According to GGA-PBEsol, AlGa2NAs2 in P-3m1 (using the In2AlNAs2 cell parameters) has a theoretical energy gap of 0.00 eV.
At the HSE level, Al4NP2As in P3m1 shows a theoretical energy gap of 0.50 eV.
At the revM06 level, MnLi2Cl4 in I-42m (uud state) shows a theoretical energy gap of 7.57 eV.
According to r²SCAN, V3CrP4 in Pm (ε_biax = +2% in the (001) plane) has a theoretical energy gap of 0.00 eV.
According to QSGW, orthorhombic GeSe (uniaxial [010] strain of +1.5%) has a theoretical energy gap of 1.46 eV. As measured, unstrained GeSe (orthorhombic, Pnma) has a band gap of 1.16 eV.
According to GW (G0W0@PBE), TlLaSe2 in R-3m has a theoretical energy gap of 2.81 eV.
At the DSH level, AsCl3 in R-3 (under 2 GPa pressure) shows a theoretical energy gap of 5.85 eV.
At the HSE12 level, Ba2LuRuO6 in Fm-3m (started as Fm-3m) shows a theoretical energy gap of 2.66 eV.
At the AM05 level, Pd6MnV in P4/mmm (under 10 GPa pressure) shows a theoretical energy gap of 0.00 eV.
At the DD-r2SCANH level, CH4N2Se in Pmc21 (under 2 GPa pressure) shows a theoretical energy gap of 5.06 eV.
At the RS-DDH level, LiO2I in P42/ncm shows a theoretical energy gap of 2.29 eV.
According to LDA, TiO2 in Fd-3m has a theoretical energy gap of 3.31 eV. In the lab, TiO2 (phase not stated) shows a band gap of 3.05 eV (at T above 800 K).
At the DD-r2SCANH level, C16H8N2 in P-1 (under 2 GPa pressure) shows a theoretical energy gap of 2.58 eV.
At the HSE level, MnDySb2 in P4/nmm shows a theoretical energy gap of 0.00 eV.
According to HSE06+D3, W2SnS5Te in Cm has a theoretical energy gap of 0.83 eV.
According to HSE, IrCo3Ag4Te8 in R-3m (ε_biax = -3% in the (0001) plane) has a theoretical energy gap of 0.00 eV.
According to DD-r2SCANH, Mg2C in Fm-3m has a theoretical energy gap of 1.65 eV.
At the HSE level, Cr3Si-type AlNb3 (under 4.5 GPa pressure) shows a theoretical energy gap of 0.00 eV. In the lab, AlNb3 (Pm-3n) at ambient pressure shows a band gap of 0 eV (a metal, no gap).
According to GGA-PBEsol, Zn4AlGaO7 in P63/mmc has a theoretical energy gap of 1.18 eV.
According to PBEsol+DMFT, MgFe2O3 in Immm (on the lattice of MgCu2O3) has a theoretical energy gap of 2.66 eV.
According to GGA-PBEsol, ordered Sr0.5Ca0.5Cd2Al2N4 in P1 has a theoretical energy gap of 0.79 eV.
According to r²SCAN, Sn8Ni2Co in P-1 has a theoretical energy gap of 0.00 eV.
According to GGA-PBEsol, SrN in C2/m has a theoretical energy gap of 0.00 eV.
At the HSE12s level, Bi2Zn2Ba in P-3m1 shows a theoretical energy gap of 0.00 eV.